Simulation summary

DFT-PBE run on zinc metasilicate (ZnSiO3) (R32), +3.6% uniaxial strain along [0001], other dimensions held finished: energy relative to the unstrained cell = 13.88 meV/atom, uniaxial stress, positive in tension = 13.69 GPa
MACE-MPA-0+D3(BJ) (machine-learned potential) run on calcium zirconate (CaZrO3) (I4/mcm) finished: lowest optical phonon at the zone centre (negative if imaginary) = -175.3 cm⁻¹
DFT (LDA) run on beta-magnesium chloride, +1.5% biaxial strain in the (0001) plane, other dimensions held finished: hole mass (harmonic mean over directions) = 1.078 m_e, energy relative to the unstrained cell = 2.216 meV/atom, mean in-plane stress, positive in tension = 1.387 GPa
DFT-PBEsol run on CsGa7 (R-3m), -4.5% uniaxial strain along [1-100], other dimensions held finished: mean distance to the nearest neighbour = 2.670 Å, shortest distance from Ga to its first shell of neighbours = 2.507 Å, longest distance from Ga to its first shell of neighbours = 2.866 Å
GW (G0W0 from PBE) run on ordered GeS0.5Se0.5 (Pmn2_1), -1.5% uniaxial strain along [100] finished: theoretical smallest direct gap = 1.400 eV; vs experimental value: unstrained GeS0.5Se0.5 (alloy, Pnma): smallest direct gap 1.38 eV (polarised absorption and photoreflectance)
DFT-r2SCAN run on Ta5NbV2C8 (P2/m), +1.5% uniaxial strain along [100], other dimensions held finished: density of states within about 0.4 eV of the Fermi level = 0.380 states/eV per atom, energy relative to the unstrained cell = 4.470 meV/atom, uniaxial stress, positive in tension = 8.950 GPa
PET-MAD-S 1.6 (machine-learned potential) run on Hf3NbN4 (C2/c) finished: shear modulus (Hill average) = 128.7 GPa, Young's modulus (Hill average) = 325.6 GPa, highest zone-centre vibration of the computed cell = 561.2 cm⁻¹, energy relative to the C2/m order with 42% unlike pairs = -3.629 meV/atom, Poisson's ratio (Hill average) = 0.265, longitudinal speed of sound in a polycrystal = 5.705 km/s
DFT-PBEsol run on Hf2Zr5N7 (C2/m), C2/m order with 33% unlike pairs finished: volume = 11.7 Å³/atom
DFT (LDA) run on Hf3Ta2S6Se4 (P3m1) (remark: doubtful: it includes the strain energy of another functional's geometry) finished: energy of formation = -1.32 eV/atom
SCAN run on LiV2O4 (Fd-3m), -4.5% uniaxial strain along [001], other dimensions held finished: net moment = 0.43 μB/atom
r2SCAN+D3(BJ) run on Sn5CuO6 (P4mm), at 4 GPa finished: lattice constant a = 3.761 Å, lattice constant c = 12.94 Å, density = 6.830 g/cm³, mean distance to the nearest neighbour = 2.131 Å, mean distance from the Cu site to its 4 nearest neighbours = 1.923 Å
SCAN run on MoSnSe4 (P2/m) finished: density of states within about 0.2 eV of the Fermi level = 0.493 states/eV per atom
DFT-HSE06 run on ordered In0.5Ga0.5As (Fdd2) finished: theoretical band gap = 0.81 eV; vs experimental value: In0.5Ga0.5As (alloy, F-43m): band gap 0.72 eV (polycrystal, 300 K, direct, n = 5e16 to 2.5e18 cm-3, photoconductivity)
DFT (LDA) run on cubic Laves phase Au2Bi finished: density of states within about 0.2 eV of the Fermi level = 0.226 states/eV per atom
DFT-PBEsol run on MnCoNi2 (Pmm2) finished: energy of formation = -0.02 eV/atom
HSE06@PBE run on Al2Ga2P3As (Pm), -0.8% uniaxial strain along [100] finished: theoretical band gap = 1.90 eV